Calculated properties

formula  space group  case  observed  method  remark  result
InAlN2  P3m1  -  -  DFT (PBEsol)  -  cell length a 3.312 Å; cell length c 10.84 Å
CrB4  Immm  (110) surface, 9.7 Å film  -  WC  doubtful: it includes the strain energy of another functional's geometry  surface energy 2.60 J m⁻²
hexagonal graphite (C)  -  2D form, 1 layer  C (graphene, P63/mmc): work function = 4.34 eV (monolayer, film)  optB88-vdW  doubtful  E_vac − E_F 4.49 eV
hexagonal La2O3 (0001)  -  6.0 Å film  -  PET-OMAD-S (machine-learned potential)  -  surface energy 0.51 J m⁻²